Simulation summary

compound	symmetry	system	theory	remark	result	experiment
MgCd$_3$SSe$_3$	P3m1, trigonal	-	HSE06	-	theoretical minimum direct band gap 2.055 eV	-
HfTiZr$_2$Se$_8$	C2, monoclinic	-	r2SCAN+D3(BJ)	-	average nearest-neighbor distance at the 3-coordinate Se site 2.649 angstrom	-
LiCdI$_3$	C2/m, monoclinic	under uniaxial strain of +1.6% in the [100] direction	CAM-B3LYP	-	theoretical minimum direct band gap 6.781 eV	-
AgSn	R-3m	-	revTPSS	-	heat of formation -0.03 eV per atom	-
HfRe2S3Se2Te	Cm	-2.4% biaxial strain in the (001) plane, other dimensions held	r2SCAN+rVV10	-	average distance from each atom to its closest neighbor 2.457 angstrom; shortest bond length from Re to its first coordination sphere 2.343 angstrom; maximum distance from Re to its first-shell neighbors 2.671 angstrom	-
Nb$_8$Au	I4/mmm, tetragonal	+2% (001) biaxial strain	OFR2	-	density of states within about 0.2 eV of the Fermi energy 0.912 states/eV per atom	-
Co$_2$NiGa$_3$	P4/mmm, tetragonal	-1.5% (001) biaxial strain	rVV10	-	density of states within about 0.2 eV of the Fermi energy 0.449 states/eV per atom	-
Ti3Cu2Al4	C2/m	-	vdW-DF-cx	-	density of states within about 0.2 eV of the Fermi energy 0.617 states/eV per atom	-
MgLaNi$_2$P$_2$	P$\bar{3}$m1, trigonal	-	HSE06	-	theoretical E$_{gap}$ 0.00 eV	-
CrV$_3$	P4/nmm, tetragonal	-	AM05	-	average volume per atom 12.5 Å³ per atom	-
Pb$_2$Ti$_2$O$_5$	P4/mmm, tetragonal	-	SevenNet-l3i5 (machine-learned potential)	without LO-TO splitting	highest-frequency Γ mode without LO–TO splitting 628 cm-1	-
α-SrAl$_2$O$_4$	-	-0.5% (100) biaxial strain	HSE06	-	theoretical minimum direct band gap 6.070 eV	unstrained SrAl2O4 (P21): optical gap 6.5 eV (onset of fundamental absorption in VUV spectra)
Zr$_6$CuBi$_2$	P$\bar{6}$2m, hexagonal	-	LAK	-	theoretical E$_{gap}$ 0.00 eV	-
MnNi$_4$Ge$_6$	I$\bar{4}$2m, tetragonal	-	HSE06	-	heat of formation -0.16 eV per atom	-
TaPt$_4$S$_7$Se$_3$	P3m1, trigonal	+4.5% shear, axes [1$\bar{1}$00] and [0001]	LDA	-	theoretical E$_{gap}$ 0.00 eV	-
Zr$_3$Pt$_2$NiGe$_3$	P3m1, trigonal	-	DSH+SOC	-	theoretical minimum direct band gap 1.575 eV	-
Ti3O	R32	at 4 GPa	GFN1-xTB (tight binding)	-	theoretical E$_{gap}$ 0.00 eV	-
Co$_5$Ni$_2$Si$_2$Ge$_2$	P3m1, trigonal	under uniaxial strain of +2% in the [11$\bar{2}$0] direction	PBEsol	-	net spin moment 0.06 Bohr magnetons per atom	-
C$_6$H$_5$BrN$_2$	P$\bar{1}$, triclinic	-	DD-RSH-CAM	-	theoretical minimum direct band gap 4.664 eV	-
CdMgTiSe$_4$	I$\bar{4}$, tetragonal	-	r2SCAN	-	heat of formation -1.07 eV per atom	-
In3Ga2NAs4	Cm	-	PET-OMAD-S (machine-learned potential)	-	shear modulus (VRH average) 31.30 GPa; polycrystalline Young's modulus (Hill) 81.18 GPa; Poisson's ratio (Voigt–Reuss–Hill average) 0.297; estimated Vickers hardness (empirical correlation) 4.727 GPa; polycrystalline longitudinal sound velocity 4.337 km s⁻¹; isotropic aggregate V$_S$ 2.332 km s⁻¹	-
AgNi	P4/mmm, tetragonal	-	EAM (force field)	-	average volume per atom 14.5 Å³ per atom	-
Co3Ni	R-3m	+3% biaxial strain in the (0001) plane, other dimensions held	MACE-MPA-0 (machine-learned potential)	-	energy relative to the unstrained structure 26.89 meV/atom; average in-plane stress (σ$_{xx}$ + σ$_{yy}$)/2 (tensile > 0) 11.99 GPa	-
PbSbNO$_2$	P4/mmm, tetragonal	-	LDA	-	average volume per atom 13.0 Å³ per atom	-
Hg$_2$Ge$_2$TeSe	P2$_1$/m, monoclinic	-	PBEsol	-	spectral reflectance at 589 nm 67.35 %; real part of the complex refractive index at 589 nm 3.389; k (589 nm) 4.718; real part of the complex refractive index at 193 nm 0.831; k (193 nm) 1.685	-
Ba$_2$HfOS$_3$	Immm, orthorhombic	-0.5% (001) biaxial strain	SCAN0	-	theoretical minimum direct band gap 3.476 eV	-
RhPt8	I4/mmm	+0.75% uniaxial strain along [001]	MACE-MPA-0 (machine-learned potential)	-	energy relative to the unstrained structure 0.309 meV/atom; σ (uniaxial, tension positive) 0.855 GPa	-
Fe$_2$NiB	I$\bar{4}$, tetragonal	ε = +4.5% along [100], all other strain components zero	r2SCAN	-	average distance from each atom to its closest neighbor 2.156 angstrom; shortest bond length from Ni to its first coordination sphere 2.127 angstrom; maximum distance from Ni to its first-shell neighbors 2.802 angstrom	-
Cd$_2$InSbO$_6$	R3, rhombohedral	-	optPBE-vdW	-	heat of formation -1.50 eV per atom	-
Nb$_4$GaC$_2$	R$\bar{3}$m, rhombohedral	-	r2SCAN+rVV10	-	heat of formation -0.59 eV per atom	-
AgAlGeSe$_4$	I$\bar{4}$, tetragonal	-	PBEsol	-	lattice parameter a 5.710 angstrom; length of lattice vector c 10.47 angstrom; ρ 5.094 g/cm³; average distance from each atom to its closest neighbor 2.424 angstrom	-
Co$_5$Ni$_3$	Cmmm, orthorhombic	under uniaxial strain of +1.5% in the [100] direction	SCAN+rVV10	doubtful: the run may have ended in a false, metastable or unconverged electronic or spin state	net spin moment 1.40 Bohr magnetons per atom	-